Formula  Space group  System  experiment  Method  Remark  Result
trigonal MgV2O4  P3m1, No. 156  -  MgV2O4 (tetragonally distorted spinel, I-4m2): ordered moment = 0.47 μB (for V, neutron diffraction)  GGA-PBEsol  -  mean density of states in a window of roughly ±0.4 eV centred on EF 0.578 states/eV per atom; spin polarization near the Fermi level 72.86 %; largest local magnetic moment (spin contribution) 1.627 μB
Ti5Cu2Al3  P-1  -  -  GGA-PBEsol  -  mean density of states in a window of roughly ±0.4 eV centred on EF 0.913 states/eV per atom
LaW8C9  Cc  middle pair  -  HISS  -  mean density of states in a window of roughly ±0.4 eV centred on EF 0.285 states/eV per atom
tetragonal MgPd5Te  P4/mmm, No. 123  neutral Mg monovacancy (V_Mg), supercell size: 28 atoms  -  HSE06 hybrid DFT  -  mean density of states in a window of roughly ±0.4 eV centred on EF 0.267 states/eV per atom
orthorhombic ordered SnZnTe1.25Se0.75  Cmm2, No. 35  -  -  r2SCAN+rVV10  -  mean density of states in a window of roughly ±0.4 eV centred on EF 0.098 states/eV per atom
La6As2P3Se  P-1  -  -  r2SCAN+SOC  -  mean density of states in a window of roughly ±0.4 eV centred on EF 0.223 states/eV per atom
tetragonal Ta2VSi2  P4/mbm, No. 127  -  -  revTPSS  -  mean density of states in a window of roughly ±0.4 eV centred on EF 0.624 states/eV per atom
cubic ErAuCu4  F-43m, No. 216  Zn-for-Cu substitution (Zn_Cu), 25% Zn doping  -  PBEsol+D3(BJ)+U+SOC  doubtful: the cells may be in different spin or electronic states, so their differences needn't come from the stated change  mean density of states in a window of roughly ±0.4 eV centred on EF 0.395 states/eV per atom; net spin magnetisation per cell 2.886 μB; largest local magnetic moment (spin contribution) 2.845 μB; highest atom-resolved orbital moment mL in absolute value 3.320 μB
tetragonal Zr4IrPt  P4/mcc, No. 124  -  -  GGA-PBEsol  -  mean density of states in a window of roughly ±0.4 eV centred on EF 1.168 states/eV per atom; Hill-averaged shear modulus GH 34.38 GPa; modulus of elasticity (Hill average) 95.88 GPa; elastic tensor component C11 202.0 GPa; elastic tensor component C12 163.2 GPa; elastic tensor component C13 99.42 GPa
tetragonal CoNi2Cu2Al5  P4mm, No. 99  Zn-for-Cu substitution (Zn_Cu) (next to 8 Al, 5 Cu and 1 Ni), 1/8 substitution  -  GGA-PBEsol  -  mean density of states in a window of roughly ±0.4 eV centred on EF 0.368 states/eV per atom; spin polarization near the Fermi level 0.80 %; largest local magnetic moment (spin contribution) 0.439 μB
monoclinic Hf3Nb3TiC7  Cm, No. 8  neutral Nb monovacancy (V_Nb) (site 2 of 3), supercell size: 42 atoms  -  GGA-PBEsol  -  mean density of states in a window of roughly ±0.4 eV centred on EF 0.255 states/eV per atom
trigonal LaRuIn  P31m, No. 157  neutral In-on-Ru antisite defect (In_Ru) (next to 6 In and 3 La), supercell size: 27 atoms  -  HSE12s  -  mean density of states in a window of roughly ±0.4 eV centred on EF 0.575 states/eV per atom
Ge18S18AsSe17  -  2D sheet  -  HSE06 hybrid DFT  -  mean density of states in a window of roughly ±0.4 eV centred on EF 0.164 states/eV per atom
MnFe2Pt2Ni5  C2/m  neutral Pt-on-Ni antisite (next to 4 Fe, 3 Mn, 4 Ni and 1 Pt), 30-atom cell  -  HSEsol  -  mean density of states in a window of roughly ±0.4 eV centred on EF 0.287 states/eV per atom; spin polarization near the Fermi level -33.15 %; net spin magnetisation per cell 45.7 μB; largest local magnetic moment (spin contribution) 3.919 μB
monoclinic Sn5HgSe6  C2/m, No. 12  -  -  GGA-PBEsol  -  mean density of states in a window of roughly ±0.4 eV centred on EF 0.309 states/eV per atom
monoclinic Pt4AuSn  P2_1/m, No. 11  -  -  HSE06 hybrid DFT  -  mean density of states in a window of roughly ±0.4 eV centred on EF 0.399 states/eV per atom
tetragonal VCuGa2  P4/mmm, No. 123  -  -  HISS  -  mean density of states in a window of roughly ±0.4 eV centred on EF 0.210 states/eV per atom
Fe4Al3Ge  P4/mmm  -  -  HSE06 hybrid DFT  doubtful: the cell isn't fully relaxed  mean density of states in a window of roughly ±0.4 eV centred on EF 0.326 states/eV per atom; spin polarization near the Fermi level -41.87 %; largest local magnetic moment (spin contribution) 2.744 μB
triclinic Ge5Si2C9  P1, No. 1  Sb-for-Ge substitution (Sb_Ge) (site 2 of 5), 1/15 substitution  -  vdW-DF3-opt1  -  mean density of states in a window of roughly ±0.4 eV centred on EF 0.162 states/eV per atom
triclinic V3TaNb2C6  P-1, No. 2  -  -  GGA-PBEsol  -  mean density of states in a window of roughly ±0.4 eV centred on EF 0.437 states/eV per atom
tetragonal FeAu3Al2  P4/mmm, No. 123  -  -  GGA-PBEsol  -  mean density of states in a window of roughly ±0.4 eV centred on EF 0.549 states/eV per atom; spin polarization near the Fermi level -48.99 %; largest local magnetic moment (spin contribution) 2.804 μB
tetragonal Sr2Mg4InGe3  P-4m2, No. 115  -  -  r2SCAN meta-GGA  -  mean density of states in a window of roughly ±0.4 eV centred on EF 0.238 states/eV per atom
Pd2In3  P-3m1  As substituting for In (6-fold site), 1 in 18  -  GGA-PBEsol  -  mean density of states in a window of roughly ±0.4 eV centred on EF 0.316 states/eV per atom
AuAl  Pnma  Ga substituting for Au, 12.5% Ga  -  HSE06 hybrid DFT  doubtful: the cells may differ in a second way, such as a distortion that only some of them made, so their differences needn't come from the stated change  mean density of states in a window of roughly ±0.4 eV centred on EF 0.199 states/eV per atom